First-principles data

In the lab, ZnS (F-43m) shows a highest zone-centre phonon of 277 cm⁻¹ (Raman scattering at room temperature). ZnS (P6_222) was studied in Stillinger-Weber (force field) (remark: doubtful: it relaxed to a cell whose proportions differ from the given one's by over 8%; without LO-TO splitting), where its highest Γ-point phonon frequency equals 486 cm-1.

Within PBE, ordered Si0.5Sn0.5 (C2/c) (+1% isotropic strain within the (001) plane) (remark: without LO-TO splitting) is found to have a highest Γ-point phonon frequency of 451 cm-1.

In the lab, InAs (P63mc) shows a highest zone-centre phonon of 217.2 cm⁻¹ (nanostructure, 78 K, Raman scattering). 2H-InAs was studied in PET-MAD-S 1.6 (machine-learned potential) (remark: without LO-TO splitting), where its highest Γ-point phonon frequency equals 210 cm-1.

PtGe3S2Se2 (Imm2) was studied in optB88-vdW (remark: without LO-TO splitting), where its highest Γ-point phonon frequency equals 226 cm-1.

Within SevenNet-l3i5 (machine-learned potential), Al2SnO5 (Pnma) (remark: without LO-TO splitting) is found to have a highest Γ-point phonon frequency of 951 cm-1.

Within PBE, ordered Sn0.25Si0.75 (P-4m2) (+3% isotropic strain within the (001) plane) (remark: without LO-TO splitting) is found to have a highest Γ-point phonon frequency of 418 cm-1.

Within PET-MAD-S 1.6 (machine-learned potential), ZrAl2 (Fd-3m) (remark: without LO-TO splitting) is found to have a highest Γ-point phonon frequency of 476 cm-1.

Within PBE+D3(BJ), WMoS3Se (P3m1) (at a pressure of 2 GPa) (remark: without LO-TO splitting) is found to have a highest Γ-point phonon frequency of 448 cm-1.